Calculated properties

Compound & Symmetry & Case & Method & Remark & Result & lab value \\
\hline
AgSeO3 & P2_1/m, no. 11 & +1.5% biaxial strain in the (001) plane & hybrid DFT (HSE06) & - & longest O–neighbour distance in the first coordination sphere 1.891 Å; ε⊥ (normal to the (001) plane) -0.824 % & - \\
CdAt3 & C2, no. 5 & - & PET-MAD-S 1.6 (machine-learned potential) & - & volume 46 Å³ per atom & - \\
CoIn2 intermetallic & I4/mcm, no. 140 & - & SevenNet-0 (machine-learned potential) & - & volume 19 Å³ per atom & CoIn2 (Fddd): volume = 18.46 Å³/atom (diffraction) \\
ScNi2Si2 (scandium nickel silicide) & I4/mmm, no. 139 & - & DFT (PBEsol) & - & bulk modulus B0 156 GPa & - \\
Y2PtGa intermetallic & Amm2, no. 38 & - & DFT (r2SCAN) & - & volume 23 Å³ per atom & - \\
LaZrCu2Sb2 & P-3m1 & - & hybrid DFT (HSE06) & doubtful: the average over energy may be far from the value at the Fermi level itself, and can even change the other way & electronic DOS in a window of about ±0.2 eV centered on the Fermi energy 0.354 states/eV per atom & - \\
Ti2CuAl intermetallic & Pmmm, no. 47 & - & r2SCAN+SOC & - & E_form -0.2 eV atom⁻¹ & - \\
HfRh2Ga & I4/mmm & - & HISS & without LO-TO splitting & top zone-centre optical mode 208 cm^-1 & - \\
MgTi2Ir intermetallic & Fm-3m, no. 225 & on the lattice of MgSc2Ir & DFT (PBEsol) & - & electronic DOS in a window of about ±0.2 eV centered on the Fermi energy 1.320 states/eV per atom; avg. Fermi velocity vF 1.788 10⁵ m/s; unscreened plasma energy averaged over polarisation directions 2.571 eV; orientation-averaged ρλ product 13.97 10⁻¹⁶ Ω m² & - \\
AuRh intermetallic & P-6m2, no. 187 & on the lattice of IrRh & HISS & - & total magnetic moment per atom 0.6 Bohr magnetons per atom & - \\
W2Nb2SSe7 & P3m1 & - & PBEsol+DMFT & - & largest paramagnetic-state d-shell local moment at long times 0.254 μB; largest unscreened (instantaneous) d-shell local moment 1.709 μB; ratio of the quasiparticle effective mass to the band mass 1.155 & - \\
ordered GaSe0.5S0.5 & R3m, no. 160 & - & DFT (PBEsol) & - & lowest optical-branch frequency at the BZ center (negative for an imaginary mode) 54.87 cm^-1 & - \\
rock-salt TiC & Fm-3m, no. 225 & - & DFT (PBEsol) & without LO-TO splitting & top zone-centre optical mode 542 cm^-1 & - \\
NiPt2Au9 intermetallic & C2/m, no. 12 & - & hybrid DFT (HSE06) & - & volume 17 Å³ per atom & - \\
Y2Fe2Ga intermetallic & Immm, no. 71 & on the lattice of Y2Ru2Ga & DFT (LDA) & - & total magnetic moment per atom 0.4 Bohr magnetons per atom & - \\
ordered Ga0.25Al0.75As & P-3m1, no. 164 & - & GFN1-xTB (tight binding) & doubtful: it relaxed to a cell whose proportions differ from the given one's by over 8% & volume 18 Å³ per atom & - \\
SnSiO4 & Pnc2 & - & hybrid DFT (HSE06) & - & volume 10 Å³ per atom & - \\
YNiGe2 & R-3m & - & PET-OMat-S (machine-learned potential) & - & elastic tensor component C44 62.33 GPa; νH 0.293; longitudinal sound velocity vl (polycrystalline) 4.861 km/s; S-wave velocity of the polycrystalline material 2.631 km/s; elastic Debye temperature θD 334.6 K & - \\
HfNb2WP4 & Pmm2 & - & PET-OMat-S (machine-learned potential) & - & lowest optical-branch frequency at the BZ center (negative for an imaginary mode) 75.03 cm^-1 & - \\
Cu3PSe4 & P-43m, no. 215 & +1% biaxial strain in the (001) plane & HSE03 & - & lowest optical-branch frequency at the BZ center (negative for an imaginary mode) 48.59 cm^-1 & - \\
ordered Mg0.25Zn0.75Se & P-43m, no. 215 & - & DFT (LDA) & without LO-TO splitting & top zone-centre optical mode 307 cm^-1 & - \\
YZnP (yttrium zinc phosphide) & P-6m2, no. 187 & on the lattice of YCuP & DFT (LDA) & - & electronic DOS in a window of about ±0.2 eV centered on the Fermi energy 0.101 states/eV per atom & - \\
Na2PdSe2 & Cmc21 & - & r2SCAN+D3(BJ) & doubtful: it includes the strain energy of another functional's geometry & E_form -1.0 eV atom⁻¹ & - \\
Fe7Ni & Im-3m & - & hybrid DFT (HSE06) & without LO-TO splitting & top zone-centre optical mode 288 cm^-1 & - \\